compound, symmetry, system, measured, theory, remark, result
CdIn2O4, P-42m, -, CdIn2O4 (Fd-3m): volume 13.75 Å³/atom (diffraction), GGA-PBEsol, -, volume 17.4 A^3/atom
Ga2TaSbO8, "Cmmm, No. 65", -, -, GGA-PBEsol, -, ε(0) 25.4
CaFeNiSi2, "I-4m2, No. 119", -, -, MACE-MPA-0 (machine-learned potential), -, compression modulus 103 GPa
K3Ag2AuAs2, "P21/m, No. 11", -, -, PET-OMat-S (machine-learned potential), -, ΔHf -0.41 eV/atom
C2ZnN2Se2, C2/m, at 0.5 GPa, -, LDA, -, theoretical bandgap energy 1.00 eV
HfRu3C, "Pm-3m, No. 221", +1.6% biaxial strain parallel to (110), -, HSE, -, density of states N(E) averaged over approximately EF ± 0.2 eV 0.185 states/eV per atom
CdGaAlSe3Te, "P1, No. 1", -, -, LDA, doubtful: it includes the strain energy of another functional's geometry, ΔHf -0.56 eV/atom
CoFe2Si, Fm-3m, -, -, RPA@PBEsol, doubtful: it includes the strain energy of another functional's geometry, ΔHf -0.15 eV/atom
HfTaNbN3, P3m1, -, -, r²SCAN, -, volume 11.0 A^3/atom
NbVN, "P4/nmm, No. 129", -, -, GGA-PBEsol, without LO-TO splitting, highest Γ-point phonon frequency 572 cm-1
HfTa2Si2, "P4/mbm, No. 127", -, -, WC, -, density of states N(E) averaged over approximately EF ± 0.2 eV 0.218 states/eV per atom
MnCdGe2As4, "I-4, No. 82", -, -, GGA-PBEsol, -, volume 23.9 A^3/atom
In3Al3P5Sb, P3m1, "+3% biaxial strain in the (10-10) plane, other dimensions held", -, r²SCAN, -, average nearest-neighbor distance ⟨dNN⟩ 2.510 Å; shortest Al–X distance (X in the first shell) 2.408 Å; distance from Al to its farthest first-shell neighbor 2.724 Å
MnB4, Pnnm, -, -, GGA-PBEsol, -, net magnetization 0.10 μ_B/atom
Hf3Cr2C2N3, R3m, -, -, MACE-MPA-0 (machine-learned potential), -, ΔHf -1.01 eV/atom
trirutile MgTa2O6, -, -4.5% biaxial strain parallel to (001), -, SCAN+rVV10, doubtful, effective mass of electrons 1.32 m0
MgLa2Co2, "Cmmm, No. 65", without spin polarization, -, SCAN+rVV10, -, theoretical bandgap energy 0.00 eV
Sn4SSe2Te, "R3m, No. 160", -, -, PET-MAD-S 1.6 (machine-learned potential), -, volume 28.4 A^3/atom
Cu4AgAl5, "P4/mmm, No. 123", uniaxially strained by +2.4% along [110], -, HSE, doubtful, E_strain 3.674 meV/atom
cubic BaFeO3, Pm-3m, "+2.4% uniaxial strain along [111], other dimensions held", -, r²SCAN, -, "density of states N(E) averaged over approximately EF ± 0.2 eV 0.137 states/eV per atom; DOS spin polarization near EF 71.12 %; largest on-site spin moment 3.483 μ_B; E_strain 6.234 meV/atom; σ (uniaxial, tension positive) 7.143 GPa"
Ca2SnO4, "Pnma, No. 62", -, Ca2SnO4 (Pbam): volume 13.02 Å³/atom (diffraction), rigid-ion Morse (force field), -, volume 15.4 A^3/atom
ZrCo2In, "Fm-3m, No. 225", -, -, GGA-PBEsol, -, elastic stiffness constant C12 124.8 GPa; elastic stiffness constant C44 90.27 GPa; largest on-site spin moment 0.607 μ_B; ν (Hill average) 0.297; polycrystalline longitudinal sound velocity 5.475 km/s; vt (polycrystal) 2.942 km/s
Zr2PdNi3In2, "P-4m2, No. 115", -, -, GGA-PBEsol, -, elastic stiffness constant C33 202.5 GPa; elastic stiffness constant C44 69.44 GPa; ν (Hill average) 0.352; polycrystalline longitudinal sound velocity 4.963 km/s; vt (polycrystal) 2.371 km/s; Debye temperature from elastic wave velocities 316.7 K
La3PtGa5, "P-62m, No. 189", -, -, PET-OMat-S (machine-learned potential), -, ΔHf -0.73 eV/atom
SrBiFeZrO6, "R3, No. 146", -, -, GGA-PBEsol, not the ground state, minimum optical phonon frequency ω_min at the Γ point (imaginary modes negative) 98.62 cm-1
Ge2SeTe, "Cm, No. 8", -, -, r2SCAN+rVV10, -, ΔHf -0.10 eV/atom
HfScIr2, "Pm-3m, No. 221", -, -, GGA-PBEsol, -, theoretical bandgap energy 0.00 eV
Co4Al3Ge, Pmmm, -1% uniaxial strain along [001], -, LDA, -, density of states N(E) averaged over approximately EF ± 0.2 eV 0.822 states/eV per atom; largest on-site spin moment 0.000 μ_B
nickeline (NiAs), -, "+3% biaxial strain in (10-10), no Poisson relaxation", -, LDA, without LO-TO splitting, highest Γ-point phonon frequency 267 cm-1
Cu3Ti-type Cu3Sn, -, uniaxially strained by -2.4% along [010], -, GGA-PBEsol, -, "density of states N(E) averaged over approximately EF ± 0.2 eV 0.266 states/eV per atom; E_strain 2.467 meV/atom; σ (uniaxial, tension positive) -2.690 GPa"
FeCoPd6, P4/mmm, -, -, PBEsol+SOC, -, net magnetization 0.89 μ_B/atom
Ru2Co3PtAl2, "Pmmm, No. 47", -, -, r²SCAN, -, density of states N(E) averaged over approximately EF ± 0.2 eV 0.989 states/eV per atom